First-principles data

compound & space group & case & theory & result & measured \\
\hline
GaAlN$_2$ & P3m1, #156 & uniaxially strained by +1% along [0001] & HSE06@PBE & calculated direct band gap 3.999 eV & - \\
CoZnO$_2$ & Cm, #8 & -2% equibiaxial strain in (001) & BLYP & calculated band gap 0.00 eV & - \\
rhombohedral LaGaO3 & R-3c & - & PBEsol & ΔE$_f$ -2.81 eV per atom & - \\
BaTaIr6Si4 & P6/mmm & - & PBEsol & volume per atom 16.1 Å^3/atom & - \\
Ta$_2$N (tantalum heminitride) & P$\bar{3}$m1, #164 & - & PBE & electronic density of states near the Fermi level (within about 0.2 eV) 0.376 states/eV per atom; average v$_F$ 6.543 10⁵ m/s & - \\
WGe$_2$SiO$_8$ & Cmm2, #35 & - & PBEsol & density 6.936 g cm⁻³; average nearest-neighbour interatomic distance 1.852 Å; cell parameter a 6.196 Å; lattice constant b 6.271 Å; unit cell dimension c 5.980 Å; mean bond length between the W site and its 6 nearest neighbours 1.962 Å & - \\
β′-CdAg & - & - & r2SCAN & volume per atom 18.7 Å^3/atom & volume 18.46 Å³/atom (diffraction) \\
zinc blende ZnS & F-43m & +1% biaxial strain in the (001) plane & Stillinger-Weber (force field) & ΔE vs. the undeformed cell 1.014 meV per atom; mean biaxial stress (tension positive) 0.813 GPa & - \\